Calculated properties

RbPb₂Br₅ [I4/mcm] | r2SCANh | theoretical E_g: 3.96 eV [lab value: optical gap 3.51 eV (tetragonal layered, powder, optical absorption spectroscopy)]
NaYbS₂ [R-3m] | B3LYP | cell volume per atom: 22.8 Å3/atom [lab value: volume 21.68 Å³/atom (293 K, diffraction)]
Ta₄AlC₃ [P6₃/mmc], r2SCAN-optimized structure | RPA | bulk modulus B_0: 250 GPa [lab value: bulk modulus 261 GPa (powder, anvil cell compression)]
rock-salt sodium chloride | PBE0 | rigidity modulus μ of the isotropic aggregate: 15.4 GPa | Young's modulus of a randomly oriented polycrystal: 38.3 GPa | effective isotropic Poisson ratio: 0.246 | elastic stiffness constant C11: 51.2 GPa | elastic stiffness constant C12: 12.1 GPa | elastic stiffness constant C13: 12.1 GPa [lab value: shear modulus 14.4 GPa (298 K), Young's modulus 42 GPa (single crystal, whisker, along its axis), Poisson's ratio 0.256 (rock salt, 300 K, Hill average from single-crystal constants, ultrasonic pulse), C11 49.1 GPa (halite, single crystal, 298 K), C12 12.4 GPa (rock-salt, single crystal, 298 K)]
cubic barium zirconate [Pm-3m] | MS2 | lattice parameter a: 4.198 Å [lab value: a = 4.193 Å (cubic perovskite)]
B2 LuIr [Pm-3m] | BEEF-vdW | m_spin(Ir): 0.00 μB
C15 ZrFe₂ | BLYP | m_spin(Zr): 0.40 μB | m_spin(Fe): 1.89 μB [lab value: ordered moment -0.32 μB (single crystal, for Zr, 4.2 K, polarized and unpolarized neutron diffraction), ordered moment 1.56 μB (MgCu2 type, for Fe)]
La₂MgTiO₆ (lanthanum magnesium titanate) [P2₁/c] | PBE0 (remark: of the electrons alone, at long wavelengths) | refractive index (RI): 2.11 | refractive index anisotropy (Δn): 0.0309
spinel manganese thiochromite | rVV10 | magnetic moment per atom: 0.14 μ_B/atom [lab value: saturation moment per atom 0.171 μB (spinel, 1.5 K, extrapolated to zero field, magnetization)]
orthorhombic silicon diselenide | PBE+D3 | lattice parameter a: 5.859 Å | lattice parameter b: 9.484 Å | unit cell dimension c: 5.838 Å [lab value: a = 5.998 Å (structure determination, on the paper's own axes)]
rock-salt SrO [Fm-3m], on the r2SCAN structure | QSGW | theoretical E_g: 7.30 eV [lab value: band gap 5.8 eV]
NaIn(TeO₃)₂ [Pbca] | r2SCAN+rVV10 | enthalpy of formation: -1.51 eV per atom